Simulation summary

| crystal | space group | functional | result | experiment |
|---|---|---|---|---|
| L10 RhTi | - | LAK | formation energy -0.76 eV/atom | RhTi (phase not stated): formation enthalpy = -143 kJ/mol (calorimetry at 1400 K, high-temperature mixing calorimetry) |
| ScAlO3 perovskite | Pnma | B3LYP | lattice constant a 5.238 Å; lattice constant b 7.283 Å; lattice constant c 4.957 Å | a = 5.231, b = 7.2, c = 4.936 Å (293 K, diffraction, on the paper's own axes) |
| barium hydride | Pnma | optB86b-vdW | lattice constant a 6.725 Å; lattice constant b 4.116 Å; lattice constant c 7.805 Å | a = 6.792, b = 4.168, c = 7.858 Å (diffraction, on the paper's own axes) |
| X2 phase yttrium orthosilicate | - | B3LYP | calculated least direct gap 6.71 eV | optical gap = 6.69 eV (8 K) |
| Ni3Si | Pm-3m | r2SCAN0 | bulk modulus 271 GPa | - |
| C14 Laves phase Fe2Nb | P63/mmc | r2SCAN+D4 | formation energy -0.02 eV/atom | formation enthalpy = -14.7 kcal/mol (298 K) |
| spinel ZnGa2O4 | Fd-3m | hybrid DFT (HSE06) | isotropic shear modulus 88.9 GPa; isotropic Young's modulus 232 GPa; isotropic Poisson's ratio 0.303; elastic constant C11 271 GPa; elastic constant C12 159 GPa; elastic constant C13 159 GPa | Young's modulus = 227 GPa (polycrystal) |
| molybdenum diiodide | Cmce | DFT (r2SCAN) | formation energy -0.46 eV/atom | formation enthalpy = -105 kJ/mol, or -0.363 eV/atom |